## Al5As3Sb2 in C2, monoclinic
PET-OMAD-S+D3(BJ) (machine-learned potential) results
formation energy from the elements: -0.21 eV per atom

## Al2PAs in P3m1, trigonal, +2% biaxial strain in the (0001) plane, other dimensions held
DFT-LDA results
energy difference ΔE with respect to the unstrained lattice: 10.29 meV atom⁻¹
average of the two in-plane principal stresses (tension taken as positive): 3.739 GPa

## InScN2 in P3m1, trigonal
WC results
remark: without LO-TO splitting
top zone-centre optical mode: 562 cm⁻¹

## W2MoN3 in P-6m2, hexagonal
GGA-PBEsol results
unit-cell parameter a: 2.844 Å
c lattice constant: 8.590 Å
volumetric mass density: 13.95 g/cc
mean NN distance: 2.157 Å
shortest W–neighbor distance in the first coordination shell: 2.135 Å
largest W–ligand distance in the first coordination shell: 2.180 Å

## AgCu2Sn in Amm2, orthorhombic, -1% biaxial strain in the (100) plane
GGA-PBEsol results
computed energy band gap: 0.00 eV

## Rb2PtC2 in P-3m1, trigonal
HSEsol results
computed minimum vertical band gap: 1.704 eV

## tetradymite-type Sb2SeTe2, -0.75% biaxial strain in the (0001) plane
PBE+D3(BJ) results
lowest ω_opt(Γ) (< 0 if imaginary): 49.46 cm⁻¹

## TaWS4 in P-6m2, hexagonal
GGA-PBE results
DOS within ~0.2 eV of E_F: 0.386 states/eV per atom

## Pb3Ti2SnO9 in P4mm, tetragonal
HSE results
computed energy band gap: 2.89 eV

## SrIn4 in I4/mmm, tetragonal
r2SCAN+D3(BJ) results
remark: doubtful
DOS within ~0.2 eV of E_F: 0.211 states/eV per atom

## wurtzite gallium monoarsenide in P63mc, hexagonal
revTPSS results
volume per atom: 22.8 Å^3/atom
measured: GaAs (F-43m): volume 22.59 Å³/atom (diffraction)

## TaNb5N6 in C2/m, monoclinic
MACE-MPA-0 (machine-learned potential) results
bulk modulus B_0: 398 GPa

## ZrGeSi2O8 in P2/m, monoclinic, -1% biaxial strain in the (100) plane
r²SCAN results
orientationally averaged effective hole mass (harmonic average): 1.613 m₀

## Ba3TiO5 in I4/mcm, at 16 GPa
rigid-ion Morse (force field) results
volume per atom: 15.0 Å^3/atom

## YCd4PO4 in P4/mmm
GGA-PBE results
formation energy from the elements: -1.23 eV per atom

## rhombohedral sodium metaniobate in R3c, rhombohedral
WC results
computed energy band gap: 2.79 eV
measured: NaNbO3 (Pbcm): band gap 3.4 eV (approximate typical value)

## HMnSe2 in Cmcm, orthorhombic
PET-OMat-S (machine-learned potential) results
formation energy from the elements: -0.25 eV per atom

## open-framework Si (Si24) in Cmcm
EDIP (force field) results
relative total energy (I-43m phase taken as zero): -4.75 meV atom⁻¹

## MgPbS2 in Pmmn, orthorhombic
GLLB-SC results
electron effective mass: 0.32 m₀

## MgHg3S4 in Pm, monoclinic
GGA-PBEsol results
remark: doubtful: the gap is so narrow that the bands may be inverted
orientationally averaged effective hole mass (harmonic average): 0.118 m₀

## TaNb2C3 in Immm, orthorhombic, -1.5% uniaxial strain along [001]
r²SCAN results
volume per atom: 11.1 Å^3/atom

## WMo3Te8 in Imm2, orthorhombic
r2SCAN+rVV10 results
remark: doubtful: it includes the strain energy of another functional's geometry
formation energy from the elements: -0.24 eV per atom

## Ga5AlP6 in P3m1, trigonal, +1% biaxial strain in the (0001) plane
GFN1-xTB (tight binding) results
volume per atom: 22.7 Å^3/atom

## Ti4Mo2AlSn in R-3m, rhombohedral
r²SCAN results
DOS within ~0.2 eV of E_F: 0.475 states/eV per atom

## RbLiNb2O6 in R32, rhombohedral
GGA-PBEsol results
volume per atom: 12.3 Å^3/atom

## NiOsCl6 in C2, monoclinic
PBE+D3(BJ) results
volume per atom: 22.1 Å^3/atom

## fluorite-type silicon(IV) oxide
MACE-MPA-0 (machine-learned potential) results
relative total energy (P6222 phase taken as zero): 1147 meV atom⁻¹

## LiGdO2 in Pnma, orthorhombic
PBE+U results
volume per atom: 13.2 Å^3/atom

## 8H-zinc monosulfide, -3% biaxial strain in the (0001) plane, other dimensions held
DFT-LDA results
orientationally averaged effective hole mass (harmonic average): 0.433 m₀
energy difference ΔE with respect to the unstrained lattice: 23.25 meV atom⁻¹
average of the two in-plane principal stresses (tension taken as positive): -6.986 GPa
measured: unstrained ZnS (phase not stated): hole mass 0.58 m_e

## K3TaNb2O9 in Cm, monoclinic, +1% biaxial strain in the (100) plane
GGA-PBEsol results
remark: doubtful
orientationally averaged effective hole mass (harmonic average): 1.797 m₀

## Fe2Co2N in P4/mmm, tetragonal, -0.8% biaxial strain in the (001) plane
GGA-PBE results
perpendicular strain ε_⊥ along the (001) normal: 0.522 %

## SrSnS3 in R3m, rhombohedral, at 3 GPa
WC results
computed minimum vertical band gap: 0.676 eV